At the HSE06 level, Ti2Zr3Pb5O15 in Cmm2, #35 shows an electronic contribution to the dielectric constant of 5.38, a n of 2.32, a birefringence Δn of 0.051, a normal-incidence reflectivity from ε_∞ of 0.158 and an optical polarizability of 49.4 Å³ per formula unit. Measurements on PbZr0.6Ti0.4O3 (alloy, R3m) find a refractive index of 2.45 (film, at 800 nm, ellipsometry). According to r2SCAN, Zn2GeO4 in P4122, #91 has an electronic contribution to the dielectric constant of 3.93, an ionic permittivity of 7.11, a n of 1.98, a birefringence Δn of 0.002, a normal-incidence reflectivity from ε_∞ of 0.109 and an optical polarizability of 8.58 Å³ per formula unit. Experimentally, Zn2GeO4 (R-3) has a refractive index of 1.769 (at 589 nm, middle principal value). At the HSE06 level, Na2Zn(SO4)2·4H2O in P21/c, #14 shows an electronic contribution to the dielectric constant of 2.26, a n of 1.50, a birefringence Δn of 0.002, a normal-incidence reflectivity from ε_∞ of 0.041 and an optical polarizability of 17.3 Å³ per formula unit. In experiments on it, the refractive index is 1.508 (at 589 nm, least principal value). According to r2SCAN, SrCa2BN3 in P4/mmm has an electronic contribution to the dielectric constant of 4.94, an ionic permittivity of 11.0, a n of 2.22, a birefringence Δn of 0.374, a normal-incidence reflectivity from ε_∞ of 0.144 and an optical polarizability of 15.0 Å³ per formula unit. At the r²SCAN+U and HSE06 level, Ca3FeRhO6 in R-3c shows an electronic contribution to the dielectric constant of 4.58, an ionic permittivity of 11.2, a n of 2.14, a birefringence Δn of 0.376, a normal-incidence reflectivity from ε_∞ of 0.132 and an optical polarizability of 16.9 Å³ per formula unit. According to HSE06, AgYP2Se6 in P-31c, #163 has an electronic contribution to the dielectric constant of 6.40, a n of 2.53, a birefringence Δn of 0.403, a normal-incidence reflectivity from ε_∞ of 0.188 and an optical polarizability of 39.1 Å³ per formula unit. At the r2SCAN level, NbLu3O7 in P-1, #2 shows an electronic contribution to the dielectric constant of 4.57, an ionic permittivity of 45.0, a n of 2.14, a birefringence Δn of 0.081, a normal-incidence reflectivity from ε_∞ of 0.131 and an optical polarizability of 18.1 Å³ per formula unit. According to HSE06, AlPO4 in I-4, #82 has an electronic contribution to the dielectric constant of 2.06, a n of 1.43, a birefringence Δn of 0.003, a normal-incidence reflectivity from ε_∞ of 0.032 and an optical polarizability of 5.75 Å³ per formula unit. Experimentally, AlPO4 (P3221) has an electronic permittivity of 2.35 (along c, optical value quoted from Weber's handbook). Experimentally, AlPO4 (berlinite) has a refractive index of 1.529 (at 589 nm, single tabulated index). According to r²SCAN and r²SCAN+rVV10, LuPrSe3 in Cmcm, #63 has an electronic contribution to the dielectric constant of 7.79, an ionic permittivity of 9.57, a n of 2.79, a birefringence Δn of 0.089, a normal-incidence reflectivity from ε_∞ of 0.223 and an optical polarizability of 21.5 Å³ per formula unit. According to r2SCAN, Rb6Si10O23 in Amm2, #38 has an electronic contribution to the dielectric constant of 2.37, an ionic permittivity of 4.09, a n of 1.54, a birefringence Δn of 0.006, a normal-incidence reflectivity from ε_∞ of 0.045 and an optical polarizability of 46.0 Å³ per formula unit. At the HSE06 level, Mn2ZrF8·6H2O in C2/c shows an electronic contribution to the dielectric constant of 2.25, a n of 1.50, a birefringence Δn of 0.017, a normal-incidence reflectivity from ε_∞ of 0.040 and an optical polarizability of 18.3 Å³ per formula unit. At the r²SCAN and HSE06 level, MnCN2 in R-3m, #166 shows an electronic contribution to the dielectric constant of 4.39, an ionic permittivity of 7.05, a n of 2.10, a birefringence Δn of 0.740, a normal-incidence reflectivity from ε_∞ of 0.125 and an optical polarizability of 5.77 Å³ per formula unit. At the r2SCAN level, Ca3Mg2Cu2P4 in P-3m1 shows an electronic contribution to the dielectric constant of 9.27, an ionic permittivity of 6.98, a n of 3.04, a birefringence Δn of 0.222, a normal-incidence reflectivity from ε_∞ of 0.256 and an optical polarizability of 37.9 Å³ per formula unit. According to HSE06, Ni6O7 in P-1, #2 has an electronic contribution to the dielectric constant of 6.27, a n of 2.50, a birefringence Δn of 0.344, a normal-incidence reflectivity from ε_∞ of 0.184 and an optical polarizability of 18.9 Å³ per formula unit. According to r²SCAN and r²SCAN+rVV10, LiSrBi in Pnma has an electronic contribution to the dielectric constant of 9.93, an ionic permittivity of 7.72, a n of 3.15, a birefringence Δn of 0.065, a normal-incidence reflectivity from ε_∞ of 0.269 and an optical polarizability of 15.3 Å³ per formula unit. At the HSE06 level, Zr7Ba2O16 in R-3, #148 shows an electronic contribution to the dielectric constant of 4.30, a n of 2.07, a birefringence Δn of 0.058, a normal-incidence reflectivity from ε_∞ of 0.122 and an optical polarizability of 41.2 Å³ per formula unit. At the HSE06 level, Mg5MnSe6 in C2/m shows an electronic contribution to the dielectric constant of 6.22, a n of 2.49, a birefringence Δn of 0.002, a normal-incidence reflectivity from ε_∞ of 0.183 and an optical polarizability of 37.2 Å³ per formula unit. At the HSE06 level, CsErZnTe3 in Cmcm shows an electronic contribution to the dielectric constant of 5.91, a n of 2.43, a birefringence Δn of 0.385, a normal-incidence reflectivity from ε_∞ of 0.174 and an optical polarizability of 31.2 Å³ per formula unit. At the r2SCAN level, SmSeO3Cl in Pnma, #62 shows an electronic contribution to the dielectric constant of 3.17, an ionic permittivity of 5.35, a n of 1.78, a birefringence Δn of 0.106, a normal-incidence reflectivity from ε_∞ of 0.079 and an optical polarizability of 11.8 Å³ per formula unit. According to HSE06, Sn2OF5 in C2/m, #12 has an electronic contribution to the dielectric constant of 2.73, a n of 1.65, a birefringence Δn of 0.066, a normal-incidence reflectivity from ε_∞ of 0.061 and an optical polarizability of 10.0 Å³ per formula unit. At the r2SCAN level, La2CaO4 in Pnma, #62 (remark: has imaginary modes) shows an electronic contribution to the dielectric constant of 4.25, a n of 2.06, a birefringence Δn of 0.068, a normal-incidence reflectivity from ε_∞ of 0.120, an optical polarizability of 13.8 Å³ per formula unit and a highest polar longitudinal optical phonon frequency of 572 1/cm. At the r2SCAN level, AlLa3O6 in Cmc21, #36 shows an electronic contribution to the dielectric constant of 3.89, an ionic permittivity of 13.4, a n of 1.97, a birefringence Δn of 0.018, a normal-incidence reflectivity from ε_∞ of 0.107 and an optical polarizability of 18.2 Å³ per formula unit. According to HSE06, CaSn2P2 in P63/mmc has an electronic contribution to the dielectric constant of 8.91, a n of 2.99, a birefringence Δn of 0.604, a normal-incidence reflectivity from ε_∞ of 0.248 and an optical polarizability of 24.8 Å³ per formula unit. At the r2SCAN level, YP3O9 in Cc, #9 shows an electronic contribution to the dielectric constant of 2.43, an ionic permittivity of 3.19, a n of 1.56, a birefringence Δn of 0.024, a normal-incidence reflectivity from ε_∞ of 0.048 and an optical polarizability of 14.8 Å³ per formula unit.